[GW (G0W0@PBEsol)] tetragonal BaLa₂ZnO₅ (space group I4/mcm), substitutional Pb on the Ba site, 1 in 4 (remark: doubtful: the step to a band edge, which was taken from another method's bands, may not hold here): calculated maximum bandgap in the neighbourhood of the Fermi energy = 4.944 eV, calculated energy gap between occupied and unoccupied states = 4.944 eV; vs experiment: BaLa2ZnO5 (I4/mcm): optical gap 4.7 eV (roughly, from a Tauc plot for an indirect gap, at an unstated temperature, by diffuse reflectance, on a powder)